{"formula": "rhombohedral YSc3O6", "sg": "R3, rhombohedral", "xc": "DFT (PBEsol)", "lattice parameter a [Å]": 5.480, "unit-cell edge length c [Å]": 14.44, "ρ_calc [g/cm3]": 4.240, "mean NN distance [Å]": 2.096, "average distance from Sc to its 6 nearest neighbors [Å]": 2.121}
{"formula": "K2PdAs2", "sg": "Cmcm", "xc": "DFT (PBE)", "lattice parameter a [Å]": 6.547, "lattice parameter b [Å]": 14.60, "unit-cell edge length c [Å]": 6.078, "ρ_calc [g/cm3]": 3.824, "mean NN distance [Å]": 2.847, "minimum distance between any two atoms [Å]": 2.440, "expt.": "a = 6.536, b = 14.121, c = 6.025 Å (on the paper's own axes)"}
{"formula": "BNbO4", "sg": "I41/amd", "case": "Ti substituting for Nb, 1 in 6", "xc": "DFT-LDA", "lattice parameter a [Å]": 6.164, "unit-cell edge length c [Å]": 5.435, "avg. dopant–NN distance (8 neighbors) [Å]": 2.045, "change in average atomic volume [%]": -0.576}
{"formula": "monoclinic Ga4ScAlN6", "sg": "Cm, monoclinic", "case": "substitutional carbon impurity at the nitrogen site (site 2 of 6), sublattice concentration 1/18", "xc": "r2SCAN meta-GGA", "lattice parameter a [Å]": 11.86, "lattice parameter b [Å]": 3.213, "unit-cell edge length c [Å]": 7.663, "avg. dopant–NN distance (4 neighbors) [Å]": 2.039, "change in average atomic volume [%]": 0.762}
{"formula": "Zr5Al2C3", "sg": "R-3m", "case": "Ta substituting for Zr (site 1 of 3), 20% Ta", "xc": "DFT (PBEsol)", "lattice parameter a [Å]": 3.266, "unit-cell edge length c [Å]": 50.77, "avg. dopant–NN distance (6 neighbors) [Å]": 2.267, "change in average atomic volume [%]": -3.368}
{"formula": "hexagonal GaAl2N3", "sg": "P63mc, hexagonal", "xc": "DFT (PBE)", "lattice parameter a [Å]": 3.159, "unit-cell edge length c [Å]": 15.32}
{"formula": "tetragonal Ru2GeSi", "sg": "P4/mmm, tetragonal", "xc": "DFT (PBEsol)", "lattice parameter a [Å]": 2.950, "unit-cell edge length c [Å]": 5.934}
{"formula": "rhombohedral Ti2Pt2AlP", "sg": "R3m, rhombohedral", "case": "substitutional cobalt impurity at the platinum site (next to 1 Al, 3 P and 4 Ti), sublattice concentration 1/8", "xc": "DFT (PBE)", "lattice parameter a [Å]": 4.152, "unit-cell edge length c [Å]": 20.54, "avg. dopant–NN distance (8 neighbors) [Å]": 2.441, "change in average atomic volume [%]": -2.221}
{"formula": "α-LiFeO2-type LiInO2", "case": "(001) biaxial strain, ε∥ = +1.2%", "xc": "DFT (PBEsol)", "lattice parameter a [Å]": 4.391, "unit-cell edge length c [Å]": 9.055, "expt.": "unstrained LiInO2 (I41/amd): a = 4.312, c = 9.342 Å (single crystal, diffraction)"}
{"formula": "rock-salt TiN", "sg": "Fm-3m, cubic", "case": "substitutional tin impurity at the titanium site, sublattice concentration 1/16", "xc": "DFT (PBEsol)", "lattice parameter a [Å]": 4.239, "avg. dopant–NN distance (6 neighbors) [Å]": 2.144, "change in average atomic volume [%]": 2.372}
{"formula": "γ-CuCl", "xc": "r2SCAN meta-GGA", "lattice parameter a [Å]": 5.358, "ρ_calc [g/cm3]": 4.276, "mean NN distance [Å]": 2.320, "minimum distance between any two atoms [Å]": 2.320, "expt.": "a = 5.406 Å (γ, cubic, 298 K), density = 4.14 g/cm³ (cubic, 298 K)"}
{"formula": "Ni2GeSi", "sg": "P21/m", "case": "Co substituting for Ni (site 1 of 2), 25% Co", "xc": "DFT (PBEsol)", "lattice parameter a [Å]": 5.250, "lattice parameter b [Å]": 3.275, "unit-cell edge length c [Å]": 5.742, "avg. dopant–NN distance (10 neighbors) [Å]": 2.501, "change in average atomic volume [%]": -0.998}
{"formula": "diamond cubic Si", "case": "substitutional boron atom, sublattice concentration 1/54", "xc": "DFT (PBE)", "lattice parameter a [Å]": 5.439, "avg. dopant–NN distance (4 neighbors) [Å]": 2.097, "change in average atomic volume [%]": -1.669}
{"formula": "tetragonal In5P4As", "sg": "I-4m2, tetragonal", "case": "substitutional cadmium impurity at the indium site (site 2 of 3), 20% Cd doping", "xc": "DFT (PBE)", "lattice parameter a [Å]": 4.210, "unit-cell edge length c [Å]": 30.42, "avg. dopant–NN distance (4 neighbors) [Å]": 2.600, "change in average atomic volume [%]": -0.381}
{"formula": "Mg6SnAs", "sg": "Amm2", "xc": "DFT (PBEsol)", "lattice parameter a [Å]": 5.095, "lattice parameter b [Å]": 5.979, "unit-cell edge length c [Å]": 11.55}
{"formula": "trigonal Li2FeP2S6", "sg": "P312, trigonal", "case": "substitutional tellurium impurity at the sulfur site, 16.7% Te doping", "xc": "DFT (PBEsol)", "lattice parameter a [Å]": 6.062, "unit-cell edge length c [Å]": 6.641, "⟨dNN⟩ at the dopant site [Å]": 2.422, "change in average atomic volume [%]": 8.358}
{"formula": "monoclinic Pb3SSe2", "sg": "C2/m, monoclinic", "case": "substitutional lithium impurity at the lead site (site 2 of 2), sublattice concentration 1/15", "xc": "r2SCAN meta-GGA", "lattice parameter a [Å]": 7.445, "lattice parameter b [Å]": 12.84, "unit-cell edge length c [Å]": 4.272, "avg. dopant–NN distance (6 neighbors) [Å]": 2.985, "change in average atomic volume [%]": -2.597}
{"formula": "orthorhombic Hf3N2O3", "sg": "Cmcm, orthorhombic", "case": "substitutional titanium impurity at the hafnium site (next to 2 N and 4 O), sublattice concentration 1/12", "xc": "DFT (PBEsol)", "lattice parameter a [Å]": 4.015, "lattice parameter b [Å]": 10.44, "unit-cell edge length c [Å]": 10.38, "avg. dopant–NN distance (6 neighbors) [Å]": 2.027, "change in average atomic volume [%]": -1.541}
{"formula": "orthorhombic TiSn3O8", "sg": "Cmmm, orthorhombic", "xc": "DFT (PBEsol)", "lattice parameter a [Å]": 6.678, "lattice parameter b [Å]": 6.688, "unit-cell edge length c [Å]": 6.317}
{"formula": "bcc Ta", "xc": "DFT (PBEsol)", "lattice parameter a [Å]": 3.282, "ρ_calc [g/cm3]": 17.00, "mean NN distance [Å]": 2.842, "minimum distance between any two atoms [Å]": 2.842, "expt.": "a = 3.296 Å (polycrystal, 298 K), density = 16.65 g/cm³ (initial density of shock-compression samples)"}
{"formula": "GaN", "case": "(001)-oriented film, approximately 8 Å thick", "xc": "DFT (PBEsol)", "lattice parameter a [Å]": 2.986, "mean NN distance [Å]": 2.088, "distance between the outermost atomic planes [Å]": 6.351}
{"formula": "rhombohedral CuGaS2", "sg": "R-3m, rhombohedral", "case": "substitutional tin impurity at the gallium site, sublattice concentration 1/7", "xc": "r2SCAN meta-GGA", "lattice parameter a [Å]": 3.558, "unit-cell edge length c [Å]": 17.48, "avg. dopant–NN distance (6 neighbors) [Å]": 2.624, "change in average atomic volume [%]": 2.312}
{"formula": "TiTaAl4", "sg": "Amm2", "case": "Pb substituting for Al (site 2 of 4), 1 in 24", "xc": "DFT (PBEsol)", "lattice parameter a [Å]": 4.009, "lattice parameter b [Å]": 3.904, "unit-cell edge length c [Å]": 12.23, "avg. dopant–NN distance (12 neighbors) [Å]": 2.893, "change in average atomic volume [%]": 1.803}
{"formula": "orthorhombic MoReS2Te2", "sg": "Imm2, orthorhombic", "xc": "r2SCAN meta-GGA", "lattice parameter a [Å]": 7.026, "lattice parameter b [Å]": 7.349, "unit-cell edge length c [Å]": 10.31}